Simulation summary

Q: What does vdW-DF-C09 give for a two-dimensional crystal of ordered Hf<sub>0.6</sub>Zr<sub>0.4</sub>S<sub>2</sub> in C2/m (1-layer) (remark: doubtful: it includes the strain energy of another functional's geometry)?
A: The formation energy from the elements is -1.7 eV/atom.

Q: What does DFT-LDA give for the (110) face of galena (PbS) in Fm-3m (slab thickness = 14.6 Å) (remark: doubtful: it includes the strain energy of another functional's geometry)?
A: The surface energy σ is 0.6 J/m2.

Q: What does DFT (PBEsol) give for Sn substituting for In in a sheet of BiInS3 (1 in 7) (remark: doubtful)?
A: The CBM depth below vacuum is 5.1 eV.

Task: estimate the revPBE result for fcc Al.
Answer: atomic volume 16 Å3/atom
As measured, it has a volume of 16.41 Å³/atom (diffraction).

Q: What does PET-OMat-S (machine-learned potential) give for P substituting for C in HfNbC2 in P3m1 (1 in 18)?
A: The ΔE<sub>sub</sub> is 0.6 eV.

Task: estimate the DFT (PBE) result for Mn3AlC in Pm-3m.
Answer: maximum local spin moment 1.306 μ_B
In experiments on Mn3AlC (Pm-3m), the ordered moment is 1.25 μB (perovskite type, for Mn).

Task: estimate the DFT (PBEsol) result for Na<sub>3</sub>LiCu<sub>4</sub>O<sub>4</sub> in Imm2.
Answer: mass per unit volume 3.862 g/cm³, average nearest-neighbor distance 1.955 Å, lattice parameter a 4.616 Å, lattice parameter b 8.451 Å, unit-cell parameter c 8.689 Å and avg. distance from Li to its 4 NNs 2.200 Å

Q: What does r2SCAN+D3(BJ) give for a sheet of Ga2TeSe in R3m (2 layers) (remark: doubtful)?
A: The CBM depth below vacuum is 3.7 eV.

Q: What does MACE-MPA-0 (machine-learned potential) give for Ti<sub>3</sub>CN<sub>2</sub> in P2<sub>1</sub>/m?
A: The formation energy from the elements is -1.5 eV/atom.

Task: estimate the DFT (PBEsol) result for Zn<sub>6</sub>SSe<sub>5</sub> in P3m1.
Answer: lattice parameter a 3.944 Å and unit-cell parameter c 19.44 Å

Task: estimate the rSCAN result for strontiofluorite (SrF<sub>2</sub>) (remark: doubtful: it includes the strain energy of another functional's geometry).
Answer: formation energy from the elements -4.2 eV/atom
Experimentally, it has a formation enthalpy of -1216.3 kJ/mol (298 K).

Q: What does PET-OMat-S+D3(BJ) (machine-learned potential) give for the (110) surface of HgTe in F-43m (11.8 Å film)?
A: The surface energy σ is 0.3 J/m2.

Task: estimate the DFT (PBE) result for Na<sub>2</sub>TeO<sub>3</sub> (100) in Pma2 (slab thickness = 5.3 Å).
Answer: surface energy σ 0.3 J/m2

Task: estimate the DFT (PBEsol) result for Nb<sub>5</sub>Te<sub>2</sub>S<sub>2</sub> in C2/m.
Answer: atomic volume 19 Å3/atom

Task: estimate the RPBE result for a neutral H interstitial defect in wurtzite ZnS (-0.5% biaxial strain in the (0001) plane, 36-atom supercell) (remark: doubtful).
Answer: M<sub>tot</sub> per cell 1 μ_B

Q: What does DFT (PBE) give for Nb<sub>2</sub>Se<sub>3</sub> in P2<sub>1</sub>/m?
A: The smallest interatomic separation is 2.526 Å.

Q: What does DFT (PBE) give for the (10-10) surface of alpha-Zr in P63/mmc (13.8 Å film)?
A: The N(E) within ~0.4 eV of E<sub>F</sub> is 1.310 states/eV per atom.

Task: estimate the DFT (PBEsol) result for orthorhombic Mg3CdSSeTe2 in Pmm2.
Answer: effective mass of electrons 0.18 m_0

Task: estimate the DFT (PBEsol) result for cubic Mg<sub>2</sub>Sn (111) (slab thickness = 11.7 Å).
Answer: average nearest-neighbor distance 2.865 Å, extent of the slab's atomic coordinates along the surface normal 9.186 Å and smallest interatomic separation 2.818 Å

Task: estimate the revPBE result for WP<sub>2</sub> (010) in Cmc2<sub>1</sub> (slab thickness = 5.5 Å).
Answer: calculated bandgap 0.0 eV
Experimentally, bulk WP2 (Cmc21) has a band gap of 0 eV (a metal, no gap).

Q: What does DFT (PBEsol) give for the neutral vanadium vacancy in karelianite (V<sub>2</sub>O<sub>3</sub>) (40 atoms per supercell)?
A: The N(E) within ~0.4 eV of E<sub>F</sub> is 0.563 states/eV per atom, the DOS spin polarization near E<sub>F</sub> is 27.07 %, the M<sub>tot</sub> per cell is 14.89 μ_B and the maximum local spin moment is 1.078 μ_B.

Q: What does r2SCAN meta-GGA give for the neutral Hf vacancy in Hf<sub>2</sub>Ta<sub>3</sub>C<sub>5</sub> in C2/m (30 atoms per supercell)?
A: The mean radial displacement of the defect's first coordination shell (positive outward) is 0.101 Å and the max. displacement of host atoms is 0.107 Å.

Task: estimate the DFT (PBE) result for a Hg atom occupying a Ga lattice site in GaAlO<sub>3</sub> in R-3 (substitution level 1/8) (remark: doubtful: it includes the strain energy of another functional's geometry).
Answer: ΔE<sub>sub</sub> 6.3 eV

Q: What does LAK give for ferroelectric LiNbO<sub>3</sub> (remark: doubtful: it includes the strain energy of another functional's geometry)?
A: The formation energy from the elements is -2.8 eV/atom.
In experiments on it, the formation enthalpy is -1338 kJ/mol.

Task: estimate the DFT (PBEsol) result for a P atom occupying a Ge lattice site in Ca<sub>3</sub>GeO in Imma (substitution level 1/6).
Answer: calculated maximum gap around the Fermi energy 0.214 eV and calculated HOMO-LUMO gap 0.000 eV
Experimentally, Ca3GeO (Imma) has an optical gap of 0.8 eV (from a Tauc plot for a direct gap, at room temperature, by diffuse reflectance, on a pressed powder).

Task: estimate the DFT (PBEsol) result for LiAgF<sub>4</sub> (001) in P2<sub>1</sub>/c (slab thickness = 12.1 Å).
Answer: surface energy σ 0.2 J/m2

Q: What does MACE-MPA-0 (machine-learned potential) give for Pt<sub>2</sub>NiCuAl<sub>5</sub> (11-20) in P3m1 (slab thickness = 6.1 Å)?
A: The surface energy σ is 1.1 J/m2.

Q: What does HSE06 hybrid DFT give for a Sn substitutional in lonsdaleite Ge (substitution level 1/36) (remark: doubtful: the step to a band edge, which was taken from another method's bands, may not hold here)?
A: The calculated HOMO-LUMO gap is 0.000 eV.

Task: estimate the optB88-vdW result for ordered W<sub>0.5</sub>Mo<sub>0.5</sub>Te<sub>2</sub> in P2<sub>1</sub>/m.
Answer: N(E) within ~0.4 eV of E<sub>F</sub> 0.316 states/eV per atom

Q: What does DFT (PBEsol) give for a neutral Pb self-interstitial in PbSnTe<sub>2</sub> in R-3m (28 atoms per supercell)?
A: The max. displacement of host atoms is 3.265 Å.

Q: What does DFT (PBE) give for InGaZnO4 in R3m?
A: The lattice parameter a is 3.354 Å, the unit-cell parameter c is 26.09 Å, the mass per unit volume is 6.153 g/cm³, the average nearest-neighbor distance is 2.008 Å and the avg. distance from Ga to its 5 NNs is 1.957 Å.
In experiments on InGaZnO4 (amorphous), the density is 5.9 g/cm³ (film, X-ray reflectivity).

Task: estimate the RPBE result for ordered Sn<sub>0.5</sub>Ge<sub>0.5</sub>O<sub>2</sub> (001) in P2<sub>1</sub>/c (slab thickness = 4.9 Å) (remark: doubtful: it includes the strain energy of another functional's geometry).
Answer: surface energy σ 1.1 J/m2